{"compound": "Ti2TaNbCo12", "space_group": "P4/mmm", "method": "PBEsol", "calculated band gap [eV]": 0.00}
{"compound": "Hf7AlC2N2", "space_group": "Pmm2", "system": "-1.5% biaxial strain in the (001) plane", "method": "PBEsol", "density of states within about 0.4 eV of the Fermi level [states/eV per atom]": 0.474, "energy relative to the unstrained cell [meV/atom]": 9.387, "mean in-plane stress, positive in tension [GPa]": -6.814}
{"compound": "AlCo2", "space_group": "Fd-3m", "method": "HSE06", "density of states within about 0.2 eV of the Fermi level [states/eV per atom]": 0.217, "spin polarisation near the Fermi level [%]": 37.67, "largest spin moment on one atom [μB]": 1.852}
{"compound": "Ag4InBi", "space_group": "F-43m", "method": "r2SCAN", "bulk modulus [GPa]": 75}
{"compound": "Ba3Sr2V5O14", "space_group": "P1", "method": "r2SCAN", "magnetic moment [μB per atom]": 0.29}
{"compound": "CsLiLaRuO6", "space_group": "F-43m", "method": "BLYP", "density of states within about 0.2 eV of the Fermi level [states/eV per atom]": 0.527}
{"compound": "sodium lanthanum titanate", "space_group": "P4/mmm", "method": "MACE-MPA-0 (machine-learned potential)", "shear modulus (Hill average) [GPa]": 95.52, "Young's modulus (Hill average) [GPa]": 245.3, "elastic constant C11 [GPa]": 330.7, "elastic constant C12 [GPa]": 100.6, "elastic constant C13 [GPa]": 130.3, "elastic constant C33 [GPa]": 319.3}
{"compound": "Ta2Pt2AlIn", "space_group": "P-4m2", "method": "PBEsol", "lowest optical phonon at the zone centre (negative if imaginary) [cm⁻¹]": 109.2}
{"compound": "CuAgCdSiSe2Te2", "space_group": "Aem2", "method": "r2SCAN", "electron effective mass [electron masses]": 0.10}
{"compound": "Cd2Zn4SeTe5", "space_group": "P3m1", "method": "Stillinger-Weber (force field)", "volume [Å³ per atom]": 29.1}
{"compound": "In2S3", "space_group": "R-3c", "method": "HSE06", "calculated smallest direct gap [eV]": 1.715, "hole mass (harmonic mean over directions) [m_e]": 0.666, "experimental value": "In2S3 (β, tetragonal, spinel type, I41/amd): smallest direct gap = 2.03 eV"}
{"compound": "Zr3Ir2PdAl3", "space_group": "P-62m", "method": "TPSS", "density of states within about 0.2 eV of the Fermi level [states/eV per atom]": 0.424}
{"compound": "PoCl2", "space_group": "Fm-3m", "method": "r2SCAN+SOC", "remark": "doubtful: it includes the strain energy of another functional's geometry", "energy relative to the P4/mmm structure [meV/atom]": -68.78}
{"compound": "Cu2InGaS4", "space_group": "I-42m", "method": "HSE06", "calculated smallest direct gap [eV]": 1.470, "hole mass (harmonic mean over directions) [m_e]": 0.441}
{"compound": "A-type plutonium sesquioxide", "system": "uniaxial strain ε = +3.6% along [11-20]", "method": "MACE-MPA-0 (machine-learned potential)", "volume [Å³ per atom]": 14.9, "experimental value": "unstrained Pu2O3 (P-3m1): volume = 15.21 Å³/atom (diffraction)"}
{"compound": "AgZnGaSe3", "space_group": "Cm", "system": "uniaxial strain ε = +0.5% along [010]", "method": "HSE06", "volume [Å³ per atom]": 24.5}
{"compound": "AgCuAl2S4", "space_group": "I-42m", "system": "(001) plane strained biaxially by +1%", "method": "SevenNet-l3i5 (machine-learned potential)", "energy relative to the unstrained cell [meV/atom]": 0.980, "mean in-plane stress, positive in tension [GPa]": 0.777}
{"compound": "HfTi5C4", "space_group": "P3m1", "system": "at 16 GPa", "method": "PET-OMat-S (machine-learned potential)", "volume [Å³ per atom]": 11.8}
{"compound": "zirconium triselenide", "space_group": "P21/m", "system": "(001) plane strained biaxially by +3%", "method": "rev-vdW-DF2", "calculated band gap [eV]": 0.46, "experimental value": "unstrained ZrSe3 (ZrSe3 type, P21/m): optical gap = 1.25 eV"}
{"compound": "Ni5Au", "space_group": "P4/mmm", "method": "MS0", "density of states within about 0.2 eV of the Fermi level [states/eV per atom]": 0.784, "spin polarisation near the Fermi level [%]": -57.28, "largest spin moment on one atom [μB]": 0.771}
{"compound": "Sr2GeS3", "space_group": "C2/c", "system": "in the unit cell of Sr2SnS3", "method": "WC", "electron effective mass [electron masses]": 0.59}
{"compound": "In2Ga4Te3S3", "space_group": "Cm", "method": "N12", "remark": "doubtful: it includes the strain energy of another functional's geometry", "formation energy [eV per atom]": -0.38}
{"compound": "ZrSi3", "space_group": "Pm-3m", "method": "LDA", "elastic constant C33 [GPa]": 150.3, "elastic constant C44 [GPa]": 62.51, "Poisson's ratio (Hill average)": 0.335, "longitudinal speed of sound in a polycrystal [km/s]": 6.256, "transverse speed of sound in a polycrystal [km/s]": 3.115, "elastic Debye temperature [K]": 420.6}
{"compound": "Ga2Al2NAs3", "space_group": "Cm", "method": "r2SCAN", "density [g/cm³]": 4.700, "mean distance to the nearest neighbour [Å]": 2.189, "lattice constant a [Å]": 12.55, "lattice constant b [Å]": 3.775, "lattice constant c [Å]": 6.558, "β of the conventional cell [°]": 100.7}